{"formula": "cubic potassium tantalate", "case": "under uniaxial strain of +1% in the [111] direction", "xc": "DFT-PBEsol", "remark": "without LO-TO splitting", "maximum zone-center phonon frequency (no LO-TO splitting) [cm⁻¹]": 530, "experiment": "unstrained KTaO3 (Pm-3m): highest zone-centre phonon 543 cm⁻¹ (powder, 300 K, infrared reflectivity)"}
{"formula": "Ba2ScRuO6", "sg": "R-3m", "case": "on the lattice of Ba2LaRuO6", "xc": "DFT (r2SCAN)", "remark": "without LO-TO splitting", "maximum zone-center phonon frequency (no LO-TO splitting) [cm⁻¹]": 600}
{"formula": "Zr2Ni2Sn", "sg": "Cmmm", "case": "+1.5% biaxial strain in (010), no Poisson relaxation", "xc": "hybrid DFT (HSE06)", "remark": "without LO-TO splitting", "maximum zone-center phonon frequency (no LO-TO splitting) [cm⁻¹]": 239}
{"formula": "PtNi2Co3", "sg": "P4/mmm", "case": "constrained to the PtNi2Al3 lattice", "xc": "DFT (r2SCAN)", "remark": "without LO-TO splitting", "maximum zone-center phonon frequency (no LO-TO splitting) [cm⁻¹]": 233}
{"formula": "TiZrAg", "sg": "I4mm", "xc": "DFT-PBEsol", "remark": "without LO-TO splitting", "maximum zone-center phonon frequency (no LO-TO splitting) [cm⁻¹]": 247}
{"formula": "Mn2CoAl3", "sg": "P4/mmm", "xc": "DFT (r2SCAN)", "remark": "without LO-TO splitting", "maximum zone-center phonon frequency (no LO-TO splitting) [cm⁻¹]": 375}
{"formula": "In3GaP3As", "sg": "Amm2", "case": "+2% biaxial strain in the (001) plane", "xc": "hybrid DFT (HSE06)", "remark": "without LO-TO splitting", "maximum zone-center phonon frequency (no LO-TO splitting) [cm⁻¹]": 331}
{"formula": "NbPd2Al", "sg": "P4/mmm", "case": "at 2 GPa", "xc": "MACE-MPA-0 (machine-learned potential)", "remark": "without LO-TO splitting", "maximum zone-center phonon frequency (no LO-TO splitting) [cm⁻¹]": 304}
{"formula": "Be2Cd2HgTe5", "sg": "R3m", "xc": "DFT (r2SCAN)", "remark": "without LO-TO splitting", "maximum zone-center phonon frequency (no LO-TO splitting) [cm⁻¹]": 480}
{"formula": "TaNi", "sg": "P4/nmm", "case": "(001) biaxial strain, ε = +1.5%", "xc": "hybrid DFT (HSE06)", "remark": "without LO-TO splitting", "maximum zone-center phonon frequency (no LO-TO splitting) [cm⁻¹]": 227}
{"formula": "magnesium selenide (MgSe)", "sg": "R3m", "case": "under uniaxial strain of +3% in the [1-100] direction, other dimensions fixed", "xc": "DFT (r2SCAN)", "remark": "without LO-TO splitting", "maximum zone-center phonon frequency (no LO-TO splitting) [cm⁻¹]": 304}
{"formula": "In5NP3As", "sg": "Imm2", "case": "under uniaxial strain of -3% in the [100] direction, other dimensions fixed", "xc": "DFT-PBEsol", "remark": "without LO-TO splitting", "maximum zone-center phonon frequency (no LO-TO splitting) [cm⁻¹]": 427}
{"formula": "orthorhombic tungsten diphosphide", "case": "(100) biaxial strain, ε = +1%", "xc": "DFT (r2SCAN)", "remark": "without LO-TO splitting", "maximum zone-center phonon frequency (no LO-TO splitting) [cm⁻¹]": 530, "experiment": "unstrained WP2 (Cmc21): highest zone-centre phonon 550 cm⁻¹ (single crystal, Raman scattering)"}
{"formula": "NbAu2", "sg": "P6/mmm", "case": "at 8 GPa", "xc": "DFT (LDA)", "remark": "without LO-TO splitting", "maximum zone-center phonon frequency (no LO-TO splitting) [cm⁻¹]": 206}
{"formula": "HfMo2C3", "sg": "P-3m1", "xc": "SevenNet-l3i5 (machine-learned potential)", "remark": "without LO-TO splitting", "maximum zone-center phonon frequency (no LO-TO splitting) [cm⁻¹]": 615}
{"formula": "wolframite-type GaTaO4", "sg": "P2/c", "case": "-0.5% uniaxial strain along [100]", "xc": "DFT (r2SCAN)", "remark": "without LO-TO splitting", "maximum zone-center phonon frequency (no LO-TO splitting) [cm⁻¹]": 843}
{"formula": "Bi2S2Se", "sg": "R-3m", "case": "-0.8% uniaxial strain along [1-100]", "xc": "rVV10", "remark": "without LO-TO splitting", "maximum zone-center phonon frequency (no LO-TO splitting) [cm⁻¹]": 243}
{"formula": "K4Ta3NbO12", "sg": "Im-3m", "xc": "DFT-PBEsol", "remark": "without LO-TO splitting", "maximum zone-center phonon frequency (no LO-TO splitting) [cm⁻¹]": 880}
{"formula": "Cs2MoCl4Br2", "sg": "I4/mmm", "xc": "DFT (r2SCAN)", "remark": "without LO-TO splitting", "maximum zone-center phonon frequency (no LO-TO splitting) [cm⁻¹]": 318}
{"formula": "RbLuS2", "sg": "P63/mmc", "case": "constrained to the RbScS2 lattice", "xc": "DFT (r2SCAN)", "remark": "without LO-TO splitting", "maximum zone-center phonon frequency (no LO-TO splitting) [cm⁻¹]": 316}
{"formula": "NbCoNiAl", "sg": "F-43m", "case": "under uniaxial strain of -1% in the [111] direction", "xc": "DFT (r2SCAN)", "remark": "without LO-TO splitting", "maximum zone-center phonon frequency (no LO-TO splitting) [cm⁻¹]": 321}
{"formula": "Hg3SSeTe", "sg": "P3m1", "xc": "DFT-PBEsol", "remark": "without LO-TO splitting", "maximum zone-center phonon frequency (no LO-TO splitting) [cm⁻¹]": 244}
{"formula": "NaAg4Cl5", "sg": "I4/mmm", "xc": "GFN1-xTB (tight binding)", "remark": "without LO-TO splitting", "maximum zone-center phonon frequency (no LO-TO splitting) [cm⁻¹]": 231}
{"formula": "In3AlSe6", "sg": "R3", "case": "(0001) biaxial strain, ε = +0.75%", "xc": "DFT-PBEsol", "remark": "without LO-TO splitting", "maximum zone-center phonon frequency (no LO-TO splitting) [cm⁻¹]": 258}
{"formula": "La2PdZnAs2O2", "sg": "P-4m2", "case": "under uniaxial strain of +1.6% in the [100] direction, other dimensions fixed", "xc": "DFT (r2SCAN)", "remark": "without LO-TO splitting", "maximum zone-center phonon frequency (no LO-TO splitting) [cm⁻¹]": 410}
{"formula": "TiTaW2Mo4", "sg": "R-3m", "xc": "PET-MAD-S 1.6 (machine-learned potential)", "remark": "without LO-TO splitting", "maximum zone-center phonon frequency (no LO-TO splitting) [cm⁻¹]": 252}
{"formula": "YLu3C2F4", "sg": "Cm", "xc": "DFT-PBEsol", "remark": "without LO-TO splitting", "maximum zone-center phonon frequency (no LO-TO splitting) [cm⁻¹]": 609}
{"formula": "AuIn2", "sg": "Fm-3m", "case": "-0.5% biaxial strain in the (110) plane", "xc": "hybrid DFT (HSE06)", "remark": "without LO-TO splitting", "maximum zone-center phonon frequency (no LO-TO splitting) [cm⁻¹]": 120}
{"formula": "ammonium bromide (NH4Br)", "sg": "Imm2", "xc": "r²SCAN+D3(BJ)-ATM", "remark": "without LO-TO splitting", "maximum zone-center phonon frequency (no LO-TO splitting) [cm⁻¹]": 3449, "experiment": "NH4Br (phase II, disordered cubic (CsCl type), P-43m): highest zone-centre phonon 3135 cm⁻¹ (single crystal, 300 K, F2 N-H stretch (nu3), highest Raman-active fundamental, Raman scattering)"}
{"formula": "monoclinic silver carbonate", "case": "at 7.5 GPa", "xc": "MACE-MPA-0 (machine-learned potential)", "remark": "without LO-TO splitting", "maximum zone-center phonon frequency (no LO-TO splitting) [cm⁻¹]": 1473}
{"formula": "KRbH2F4", "sg": "I422", "case": "at 8 GPa", "xc": "r²SCAN+D3(BJ)-ATM", "remark": "without LO-TO splitting", "maximum zone-center phonon frequency (no LO-TO splitting) [cm⁻¹]": 1546}
{"formula": "Ti3Mo3Ge2Si", "sg": "P-62m", "xc": "SevenNet-0 (machine-learned potential)", "remark": "without LO-TO splitting", "maximum zone-center phonon frequency (no LO-TO splitting) [cm⁻¹]": 398}